Calculated properties

Calculations on PdHgSn (space group F-43m, #216) with DFT-r2SCAN yield a density of 10.63 g/cm³, an energy above competing phases of 119 meV/atom, a cohesive energy of 2.82 eV/atom and a states at Fermi level of 0.44 per eV per atom.

Calculations on CsGaTe2 (space group P63mc, #186) with r²SCANh yield a volume of 43.4 Å³ per atom. When CsGaTe2 (C2/c) is measured, the volume is 38.40 Å³/atom (diffraction).

With diffusion Monte Carlo on cohesion (with LDA's fixed nodes), we obtain for β-tellurium trioxide a cohesive energy by diffusion Monte Carlo of 3.24 eV per atom.

Calculations on LiInS (space group P4/nmm, #129) with DFT-HSE06 yield a calculated band gap of 0.73 eV.

With PET-OMat, harmonic, on a structure that the potential relaxed and DFT didn't, we obtain for NdZr3Ta2 (space group Cmcm, #63) a lowest optical phonon at Γ (negative if imaginary) by a learned potential of 5 cm⁻¹, a highest phonon at Γ without the LO shift by a learned potential of 182 cm⁻¹, a lowest phonon among the waves that double the cell (negative if imaginary) by a learned potential of -22 cm⁻¹, a most imaginary phonon (negative, or 0 if there is none) by a learned potential of -22 cm⁻¹ and a top of the phonon spectrum by a learned potential of 197 cm⁻¹.

Calculations on Li2PO3F (space group R-3) with DFT-r2SCAN yield a shear modulus of 21 GPa and a Young's modulus of 55 GPa.

Calculations on Be2SeS (space group I-42d, #122) with AFQMC on cohesion (against r²SCAN) yield a correction by AFQMC to the cohesive energy of -0.02 eV per atom.

Calculations on Ca3Fe3As5P (space group P-1, #2) with DFT-r2SCAN yield a density of 4.86 g/cm³, an energy above competing phases of 19 meV/atom, a cohesive energy of 3.93 eV/atom and a states at Fermi level of 0.02 per eV per atom.

With DFT-HSE06, we obtain for Ta3WMoB5O20 (space group I41md, #109) a formation energy of -2.52 eV per atom.

With DFT-r2SCAN, we obtain for Al10Ge2O19 (space group Cmc21) a bulk modulus of 157 GPa.

With r²SCAN+U, we obtain for Na2Co(CO3)2 (space group R-3) a shear modulus of 38 GPa and a Young's modulus of 99 GPa.

With G0W0@HSE06 with spin-orbit coupling, we obtain for Cd2PbAs2 (space group P-3m1, #164) an inversion energy by G0W0 (negative if inverted) of 0.13 eV, a margin of the class by G0W0 of 0.13 eV and a lasting inversion energy by G0W0 of 0.13 eV.